Computed values

When NaTlS2 [P-6m2] is calculated with TPSSh, the volume per atom is 27.7 Å³/atom. We ran CAM-B3LYP on Ca₃SiO [Imma] and found that its volume per atom is 20.8 Å³/atom. Experiment gives Ca3SiO (Pnma) a volume of 20.98 Å³/atom (diffraction). We ran OFR2 on Hf₂Al [I4/mcm] and found that its volume per atom is 19.8 Å³/atom. We ran PET-MAD-S 1.6+D3(BJ) (machine-learned potential) on CsRb₂LaI₆ [R3] and found that its volume per atom is 53.5 Å³/atom. We ran DFT-PBEsol on ordered MgGe₀.₅Sn₀.₅ [I4/mmm] and found that its volume per atom is 20.9 Å³/atom. We ran HSE06+D3(BJ) on Mo2SeTe3 [Pm] (-1.5% uniaxial strain along [100]) and found that its volume per atom is 22.4 Å³/atom. We ran DFT-HSE06 on Sr₂MnO₃ [Immm] (-1% uniaxial strain along [010]) and found that its volume per atom is 14.7 Å³/atom. When Ga3AlPAs3 [Pmm2] is calculated with DFT-r2SCAN, the volume per atom is 22.1 Å³/atom.